Calculated properties

| Crystal | Space group | System | experiment | Functional | Remark | Result |
|---|---|---|---|---|---|---|
| cubic perovskite potassium trifluorozincate | Pm-3m | uniaxial strain ε = -0.8% along [001] | - | GW (G0W0 from PBE) | - | calculated lowest direct bandgap 8.467 eV |
| GeSiS4 | I-4 | - | - | WC | - | hole eff. mass (directional harmonic avg.) 1.107 m_e |
| W2TeO9 | Cmmm | - | - | HSE06@PBE | - | calculated band gap Eg 2.28 eV |
| SnSi3O8 | P3 | - | - | r²SCAN | doubtful | hole eff. mass (directional harmonic avg.) 2.411 m_e |
| HfZrRuN3 | P-3m1 | - | - | PBEsol | - | calculated band gap Eg 0.00 eV |
| InGaAlN3 | Imm2 | - | - | PBE | - | lowest zone-center optical phonon frequency (negative if imaginary) -123.0 cm-1 |
| KAuRe2O8 | I-4 | - | - | SevenNet-l3i5 (machine-learned potential) | without LO-TO splitting | maximum zone-center phonon frequency (no LO-TO splitting) 946 cm-1 |
| Mg2CdSbCl3 | P4/mmm | in the Mg2CdAsCl3 lattice | - | PET-OMAD-S (machine-learned potential) | - | Voigt–Reuss–Hill shear modulus 32.99 GPa; polycrystalline Young's modulus (Hill) 86.19 GPa; C11 138.8 GPa; C12 26.12 GPa; C13 43.57 GPa; C33 171.4 GPa |
| Pb4SnS5 | Immm | - | - | mBJ | doubtful | hole eff. mass (directional harmonic avg.) 0.168 m_e |
| Mg2Cd2SeTe3 | Pmmm | - | - | PET-OMat-S (machine-learned potential) | - | atomic volume 26.6 Å3/atom |
| Sb2Te3 (antimony tritelluride) | Pnma | +2% isotropic strain within the (100) plane | unstrained Sb2Te3 (R-3m): density = 6.5 g/cm³ (300 K) | PBE+D3(BJ) | - | a 12.23 Å; cell length b 4.301 Å; lattice constant c 12.26 Å; D_calc 6.449 g/cm3; ⟨dNN⟩ 2.909 Å; shortest Te–neighbor distance in the first coordination shell 2.847 Å |
| SrTaP2Cl | Ima2 | - | - | PBEsol | - | atomic volume 22.8 Å3/atom |
| β-tungsten diphosphide | - | -1.2% isotropic strain within the (001) plane | WP2 (orthorhombic Cmc2_1, Cmc21): a = 3.164, c = 4.98 Å (powder X-ray diffraction, on the paper's own axes); unstrained WP2 (MoP2 type, Cmc21): density = 9.17 g/cm³ | PBE | - | a 3.150 Å; cell length b 11.08 Å; lattice constant c 5.046 Å; D_calc 9.271 g/cm3; ⟨dNN⟩ 2.267 Å; shortest W–neighbor distance in the first coordination shell 2.474 Å |
| In2TeSe | P6_3mc | - | - | r2SCAN+D3(BJ) | - | hole eff. mass (directional harmonic avg.) 0.184 m_e; Voigt–Reuss–Hill shear modulus 13.39 GPa; polycrystalline Young's modulus (Hill) 33.84 GPa; C11 60.55 GPa; C12 18.97 GPa |
| WMoSe6 | Amm2 | - | - | vdW-DF-cx | - | ΔEf 0.00 eV per atom |
| LiBaTiH6 | F-43m | - | - | r²SCAN | - | magnetic moment per atom 0.11 Bohr magnetons per atom |
| 1T-niobium(IV) selenide | - | -2% isotropic strain within the (0001) plane | unstrained NbSe2 (P-6m2): volume = 21.56 Å³/atom (diffraction) | rev-vdW-DF2 | - | atomic volume 21.4 Å3/atom |
| Al2AsBi | P-4m2 | - | - | B3LYP | - | calculated band gap Eg 1.05 eV |
| dhcp aluminium | - | - | - | r²SCAN | without LO-TO splitting | maximum zone-center phonon frequency (no LO-TO splitting) 337 cm-1 |
| InAlPSb | Pmm2 | -1.5% isotropic strain within the (010) plane | - | HSE06 | - | calculated band gap Eg 0.68 eV |
| KAsCO | R3m | - | - | r²SCAN | - | atomic volume 27.5 Å3/atom |
| Sr2ScNbO6 | Amm2 | - | - | PBEsol | - | a 8.064 Å; cell length b 5.720 Å; lattice constant c 5.747 Å; D_calc 5.125 g/cm3; ⟨dNN⟩ 2.092 Å; shortest O–neighbor distance in the first coordination shell 1.907 Å |
| Cd6ZnSeTe6 | Cm | - | - | HSE06@PBE | - | calculated lowest direct bandgap 1.331 eV |
| Ni2AuGe | Fm-3m | at 3 GPa | - | rev-vdW-DF2 | - | density of states within about 0.2 eV of the Fermi energy 0.604 states/eV per atom; Fermi velocity averaged over the Fermi surface 5.675 10⁵ m/s |
| vacancy-ordered double perovskite caesium hexachloroplatinate | Fm-3m | - | optical gap = 2.16 eV (powder) | HSE06@PBE | - | calculated lowest direct bandgap 3.413 eV |
| W2MoCrN4 | Cm | - | - | PBE | doubtful | density of states within about 0.2 eV of the Fermi energy 0.516 states/eV per atom |
| Sc2MgTl | Fm-3m | - | - | LDA (VWN) | - | density of states within about 0.2 eV of the Fermi energy 1.024 states/eV per atom; Fermi velocity averaged over the Fermi surface 1.908 10⁵ m/s |
| Ge3Si | P-4m2 | -1.5% uniaxial strain along [100] | - | Tersoff (force field) | - | strain energy per atom 2.237 meV atom⁻¹; stress along the uniaxial loading direction (positive for tension) -2.164 GPa |
| TiNbGe2Si2 | F222 | - | - | r2SCAN+rVV10 | - | calculated band gap Eg 0.00 eV |
| Cd4Hg2SSe5 | P3m1 | +0.5% uniaxial strain along [0001] | - | Stillinger-Weber (force field) | - | strain energy per atom 0.183 meV atom⁻¹; stress along the uniaxial loading direction (positive for tension) 0.406 GPa |
| SnSi7 | P-4m2 | - | - | GFN1-xTB (tight binding) | - | atomic volume 23.0 Å3/atom |
| VNbCN | R3m | -2.4% isotropic strain within the (0001) plane | - | r2SCAN+rVV10 | - | density of states within about 0.2 eV of the Fermi energy 0.401 states/eV per atom; Fermi velocity averaged over the Fermi surface 4.902 10⁵ m/s |